Calculated properties

## triclinic C7H7NO3S (P-1, triclinic), 4 GPa
r²SCAN+D3(BJ) results
remark: without LO-TO splitting
ω_max(Γ): 3276 cm⁻¹

## tetragonal YMgAsO (P4/nmm, tetragonal)
GGA-PBEsol results
remark: without LO-TO splitting
ω_max(Γ): 463 cm⁻¹

## Ni3Co2 (C2/c)
GGA-PBEsol results
remark: without LO-TO splitting
ω_max(Γ): 311 cm⁻¹

## cubic Mn2CoMg (F-43m, cubic)
SOGGA results
remark: not the ground state; without LO-TO splitting
ω_max(Γ): 354 cm⁻¹

## tetragonal Sc2FeSn4Ge2 (I4/mmm, tetragonal)
GGA-PBEsol results
remark: without LO-TO splitting
ω_max(Γ): 255 cm⁻¹

## orthorhombic Cd5MnPt6 (Immm, orthorhombic)
GGA-PBEsol results
remark: without LO-TO splitting
ω_max(Γ): 197 cm⁻¹

## marcasite FeS2 (Pnnm)
GGA-PBEsol results
remark: without LO-TO splitting
ω_max(Γ): 482 cm⁻¹
experiment: highest zone-centre phonon = 455 cm⁻¹ (Raman scattering)

## orthorhombic WIr2Co (Amm2, orthorhombic)
MACE-MPA-0 (machine-learned potential) results
remark: without LO-TO splitting
ω_max(Γ): 216 cm⁻¹

## tetragonal Ru3Co3Ni (I4mm, tetragonal)
MACE-MPA-0 (machine-learned potential) results
remark: without LO-TO splitting
ω_max(Γ): 216 cm⁻¹

## cubic AuBiAs (P2_13, cubic)
GGA-PBEsol results
remark: without LO-TO splitting
ω_max(Γ): 182 cm⁻¹

## monoclinic C18H8N4O2 (P2_1/c, monoclinic)
HSE06+D3(BJ) results
remark: doubtful: the cell isn't fully relaxed; without LO-TO splitting
ω_max(Γ): 3238 cm⁻¹

## Ti2TaAlIr4Pt8 (Fmm2)
MACE-MPA-0 (machine-learned potential) results
remark: without LO-TO splitting
ω_max(Γ): 258 cm⁻¹

## HfAuAg (I4mm)
HSE results
remark: without LO-TO splitting
ω_max(Γ): 168 cm⁻¹

## hexagonal Nb2CrB6 (P6/mmm, hexagonal)
GGA-PBEsol results
remark: without LO-TO splitting
ω_max(Γ): 964 cm⁻¹

## Sb2InSe4Cl (C2/m)
GGA-PBEsol results
remark: without LO-TO splitting
ω_max(Γ): 196 cm⁻¹

## rhombohedral Pd2Cu3Ni2 (R3m, rhombohedral)
EAM (force field) results
remark: without LO-TO splitting
ω_max(Γ): 267 cm⁻¹